DFT results

- ordered W₀.₂₅Mo₀.₇₅SSe [P3m1], (0001) plane strained biaxially by -1%: r²SCAN+D3(BJ) strain perpendicular to the (0001) plane 0.409 %
- eta-Zr₄Ru₂N, at 16 gigapascals: LAK cell volume per atom 16.2 Å3/atom
- Co₅PdO₈ [R-3m]: PBE+U enthalpy of formation -1.24 eV/atom
- GeSi₅ [C2/m], +2% axial strain in the [010] direction: optB88-vdW calculated band gap 0.46 eV
- PbCl₂, freestanding sheet: PBEsol calculated band gap 2.97 eV
- ZrPtS₄, freestanding sheet, uniaxial strain of +2% in the sheet plane, transverse to the shortest primitive vector, no Poisson relaxation: PBEsol E(ε) − E(0) 2.036 meV/atom, in-plane uniaxial stress (+ tensile, − compressive) 0.983 N/m
- In2GaAlO6 [Cm], +1% biaxial strain in the (001) plane: PBE0@PBE calculated band gap 3.69 eV
- SnSi7 [P3m1], +2% biaxial strain in the (0001) plane, other dimensions held: r²SCAN mean nearest-neighbour distance 2.403 angstrom, minimum first-shell coordination distance d_min of Si 2.365 angstrom, longest Si–X distance (X = first-shell neighbor) 2.606 angstrom
- ordered Cd₀.₅Zn₀.₅S [P-6m2]: LDA (remark: doubtful: it includes the strain energy of another functional's geometry) enthalpy of formation -0.44 eV/atom
- Pu2C3-type Y₂C₃, (001) plane strained biaxially by +0.75%: PBEsol cell volume per atom 13.7 Å3/atom
- Cd₂ZnTe₃ [Imm2]: r²SCAN frequency of the lowest Γ-point optical mode (negative values denote imaginary frequencies) 34.53 cm⁻¹
- Ga2TeS [Ima2]: PBEsol mass per unit volume 5.306 g/cm³, mean nearest-neighbour distance 2.585 angstrom, unit-cell edge length a 6.202 angstrom, unit-cell edge length b 7.740 angstrom, c-axis length 7.800 angstrom, avg. NN distance at the Ga site (2 neighbors) 2.700 angstrom
- WNbO₄ [Cmmm], ε = -1.5% along [010], all other strain components zero: SCAN calculated band gap 0.00 eV
- Sb₂Te [P4/nmm]: PBE+D3(BJ) electronic density of states near the Fermi level (within about 0.2 eV) 0.501 states/eV per atom
- TaNbC2 [Cm]: TPSS (remark: doubtful: it includes the strain energy of another functional's geometry) enthalpy of formation -0.71 eV/atom
- GaP [I4mm], at 1.5 gigapascals: optB88-vdW cell volume per atom 18.5 Å3/atom [measured: GaP (F-43m) at ambient pressure: volume = 20.24 Å³/atom (diffraction)]
- Ga2AlP3 [R3]: PET-OMat-S (machine-learned potential) cell volume per atom 20.9 Å3/atom
- SnSe2, sheet, +2.4% uniaxial strain in its plane, at right angles to a shortest lattice vector: HSE06@PBE calculated smallest direct gap 1.734 eV
- Co4NbZrSi4 [C2/m]: PBEsol electronic density of states near the Fermi level (within about 0.2 eV) 0.499 states/eV per atom
- Rb₃MnF₆ [P-1]: PBE+U cell volume per atom 19.4 Å3/atom
- ordered Na₀.₅Li₀.₅PSe₂ [Cm]: PET-OMat-S (machine-learned potential) cell volume per atom 23.1 Å3/atom
- MnCo4Ni3 [P-4m2], +1% uniaxial strain along [001]: MACE-MPA-0 (machine-learned potential) E(ε) − E(0) 0.624 meV/atom, axial stress under uniaxial loading (tensile positive) 1.819 GPa
- TiCu [R-3m]: PET-OMAD-S (machine-learned potential) bulk modulus K 115 GPa
- TaNbO5 [P2/m], -2.4% biaxial strain in the (001) plane: r²SCAN (remark: doubtful) harmonic mean of the directional hole effective masses 3.611 m0
- Li₂MnSiO₄ [Fmm2], (100) plane strained biaxially by +1%: PBEsol+U net magnetic moment μ 0.00 μ_B/atom
- Mn3CuN [P-4m2]: MACE-MPA-0 (machine-learned potential) (remark: doubtful) enthalpy of formation -0.17 eV/atom
- CoNi3Si4 [Pmc21], +2.4% biaxial strain in the (001) plane: SevenNet-l3i5 (machine-learned potential) E(ε) − E(0) 7.074 meV/atom, average in-plane stress (σ_xx + σ_yy)/2 (tensile > 0) 3.967 GPa
- LaYAl2O6 [I-42m], +1.6% uniaxial strain along [100], other dimensions held: PBE E(ε) − E(0) 2.526 meV/atom, axial stress under uniaxial loading (tensile positive) 5.008 GPa
- Ag₂BaMgP₂O₈ [P-3m1]: PBEsol enthalpy of formation -2.17 eV/atom
- NaSnHBr₂ [P4/mmm]: PET-MAD-S 1.6 (machine-learned potential) enthalpy of formation -0.72 eV/atom
- RhCu₂Al₆ [C2/m]: PET-OMat-S (machine-learned potential) frequency of the lowest Γ-point optical mode (negative values denote imaginary frequencies) -91.00 cm⁻¹
- Pt₂Ni₃Cu₅ [C2/m]: WC (remark: doubtful: it includes the strain energy of another functional's geometry) enthalpy of formation -0.06 eV/atom